{"formula": "Ga2Al2Te5Se", "sg": "P1", "xc": "DFT-HSE06", "average volume per atom [Å³/atom]": 31}
{"formula": "NiAs-type NbS", "case": "at 7.5 gigapascals", "xc": "DFT (LDA)", "average volume per atom [Å³/atom]": 14, "experimental value": "NbS (P63/mmc) at ambient pressure: volume 15.42 Å³/atom (diffraction)"}
{"formula": "YZrTiNi9", "sg": "R3m", "case": "ε_biax = +1% in the (0001) plane", "xc": "DFT-HSE06", "average volume per atom [Å³/atom]": 13}
{"formula": "Cu6AlGe", "sg": "P4/mmm", "xc": "HISS", "frequency of the lowest Γ-point optical mode (negative values denote imaginary frequencies) [cm⁻¹]": 117.2}
{"formula": "LaAuPb", "sg": "P63mc", "xc": "PBE0", "calculated energy band gap [eV]": 0.0}
{"formula": "Cr6AgSe8", "sg": "R-3", "case": "at the lattice parameters of Mo6AgSe8", "xc": "DFT-r2SCAN", "density of electronic states g(E) within roughly 0.4 eV on either side of the Fermi level [states/eV per atom]": 0.484}
{"formula": "NbMo2Te6", "sg": "C2/m", "xc": "r²SCAN+rVV10", "remark": "doubtful", "density of electronic states g(E) within roughly 0.2 eV on either side of the Fermi level [states/eV per atom]": 0.276}
{"formula": "Ta2FeIr2CoAl2", "sg": "P-4m2", "xc": "DFT-HSE06", "largest single-site spin moment (m_max) [Bohr magnetons]": 2.857}
{"formula": "Na2AlH5", "sg": "P4/mmm", "xc": "DFT-HSE06", "calculated smallest direct gap [eV]": 3.260, "harmonic average of the effective mass of holes over crystal directions [mₑ]": 0.903}
{"formula": "BaSrPbF6", "sg": "Imm2", "xc": "HSE06+BSE", "E_B of the lowest-lying direct exciton [eV]": 1.520, "spectral position of the lowest-energy bright exciton [eV]": 5.165, "refractive index at 589 nm including excitonic effects": 1.717}
{"formula": "LaCoSn6", "sg": "P4/mmm", "case": "at 1 gigapascals", "xc": "OFR2", "density of electronic states g(E) within roughly 0.2 eV on either side of the Fermi level [states/eV per atom]": 0.802}
{"formula": "Sr2Ca3Pt2", "sg": "C2/m", "xc": "DFT-PBEsol", "average volume per atom [Å³/atom]": 30}
{"formula": "TiSe", "sg": "P-6m2", "xc": "DFT-r2SCAN", "average volume per atom [Å³/atom]": 17, "experimental value": "TiSe (P63/mmc): volume 17.06 Å³/atom (diffraction)"}
{"formula": "A15 Ti3Ir", "xc": "HSEsol", "calculated energy band gap [eV]": 0.0, "experimental value": "band gap 0 eV (a metal, no gap)"}
{"formula": "Ba4Zr3O10", "sg": "I4/mmm", "xc": "SevenNet-l3i5+D3(BJ) (machine-learned potential)", "arithmetic mean of the Voigt and Reuss shear moduli [GPa]": 74.01, "Hill-averaged Young's modulus [GPa]": 187.1, "elastic stiffness c11 [GPa]": 264.1, "elastic stiffness c12 [GPa]": 63.10, "elastic stiffness c13 [GPa]": 72.65, "elastic stiffness c33 [GPa]": 242.2}
{"formula": "ZrTaCSn", "sg": "P3m1", "case": "P3m1 order with 33% unlike pairs", "xc": "vdW-DF3-opt1", "density of electronic states g(E) within roughly 0.4 eV on either side of the Fermi level [states/eV per atom]": 0.493}